First-principles data

Calculations on Al3GaN6Y2 (P-6m2, #187) with SCAN yield a computed VBM–CBM gap of 1.27 eV. With HSE06 hybrid DFT, we obtain for Ag2YZn2 (I4/mmm, #139) (biaxially strained by -2.4% in the (110) plane) (remark: without LO-TO splitting) an ω_max(Γ) of 241 1/cm. Calculations on AlAs2In2Sb (I-4m2, #119) (pressure: 3 GPa) with HSE06 hybrid DFT yield a computed VBM–CBM gap of 1.03 eV. Calculations on Hf3S (R-3c, #167) with MS1 yield a DOS near E_F (about ±0.2 eV) of 0.604 states/eV per atom. Calculations on AlCaPt3Zn (P2/m, #10) with r2SCAN meta-GGA yield a wavenumber of the lowest-lying optical phonon at the Brillouin zone centre (negative if imaginary) of 58.29 1/cm. With r2SCAN meta-GGA, we obtain for Mg2Y3Sc (P4/mmm) (+1.5% uniaxial strain along [100]) an atomic volume of 28.4 Å³ per atom. Calculations on lithium aluminum selenide (I-42d, #122) with PET-OMat-S+D3(BJ) (machine-learned potential) yield an atomic volume of 22.5 Å³ per atom. Calculations on IrMnTaTi (F-43m, #216) with DFT (PBEsol) yield an enthalpy of formation of -0.48 eV atom⁻¹. With rVV10, we obtain for selenium dioxide (Aea2, #41) an atomic volume of 15.9 Å³ per atom. In the lab, SeO2 (P42/mbc) shows a volume of 14.75 Å³/atom (286 K, diffraction). Calculations on Ag2C4KN4Na (P2/m, #10) with DFT (PBEsol) yield a cell length a of 6.824 angstrom, a b-axis lattice constant of 3.855 angstrom, a length of lattice vector c of 9.350 angstrom, a D_calc of 2.635 g cm⁻³, a mean nearest-neighbor separation of 1.551 angstrom and a β (conventional cell) of 102.0 degrees. Calculations on BeCd2S4Zn (R3m, #160) (uniaxially strained by +2.4% along [11-20]) with HSE06 hybrid DFT yield a computed VBM–CBM gap of 2.58 eV. With r2SCAN meta-GGA, we obtain for Fr2ZnTe2 (Ibam) a wavenumber of the lowest-lying optical phonon at the Brillouin zone centre (negative if imaginary) of 29.78 1/cm, a mean clamped-ion dielectric constant of 4.562 and a polarization-averaged long-wavelength refractive index of 2.136.